* Be3Cd2Zn2Se7 (Cm): TPSSh calculated widest gap near the Fermi level 2.041 eV, calculated gap between filled and empty levels 2.041 eV
* Ti2Cu3 (I4/mmm): r²SCAN lattice constant a 3.099 Å, lattice constant c 14.21 Å, density 6.968 g/cm³, mean distance to the nearest neighbour 2.587 Å, mean distance from Cu to its 14 nearest neighbours 2.777 Å [observed: a = 3.13, c = 13.95 Å]
* CoNi4 (I4/m), (110) surface, 11.6 Å film: PBEsol density of states within about 0.2 eV of the Fermi level 1.380 states/eV per atom, spin polarisation near the Fermi level -77.79 %, largest spin moment on one atom 1.778 μB
* AgBrCl, neutral Ag vacancy in a sheet, 36-atom cell: r²SCAN density of states within about 0.4 eV of the Fermi level 0.694 states/eV per atom
* Hf2Au3Cu, (110) thin film, thickness ≈ 7 Å: WC work function 4.3 eV
* Sc5SbTe4 (I4/m): PBEsol volume 24 Å³ per atom
* T-YNbO4(001), 13.6 Å thick film: r2SCAN+D3(BJ) ionization potential 7.6 eV
* Pd4Ag3, (101) thin film, film thickness ~8 Å, {771}-oriented with respect to the parent cubic axes: r²SCAN work function 4.6 eV
* PdAu2Cu2Zn2 (C2/m): PBEsol lowest optical phonon at the zone centre (negative if imaginary) 67.60 cm⁻¹
* NiPtAl (Pnma): r²SCAN density of states within about 0.4 eV of the Fermi level 0.497 states/eV per atom, shear modulus (Hill average) 59.46 GPa, Young's modulus (Hill average) 162.7 GPa, energy of mixing from Pt2Al and Ni2Al in the Pnma structure -21.16 meV/atom, Poisson's ratio (Hill average) 0.368, longitudinal speed of sound in a polycrystal 4.891 km/s
* Nb5Te4 (I4/m), (101) surface, 6.8 Å film: r²SCAN density of states within about 0.2 eV of the Fermi level 0.543 states/eV per atom
* BaTiSe3(11-20) (P3m1), 4.5 Å thick film: HSE06 ionization potential 5.6 eV